intermetallic Ti4Ta5W4Al3 [Fm-3m]
functional: DFT (PBEsol)
volume: 16 Å³/atom

Pt5Ga3 [Pmma]
functional: r2SCAN meta-GGA
volume: 15 Å³/atom
expt.: Pt5Ga3 (Cmmm): volume 14.74 Å³/atom (diffraction)

ScSbO4 [I41/a]
functional: r2SCAN+rVV10
volume: 12 Å³/atom

MgCrO4 (magnesium chromate) [P-1]
functional: r2SCAN meta-GGA
volume: 12 Å³/atom
expt.: MgCrO4 (Cmcm): volume 11.78 Å³/atom (diffraction)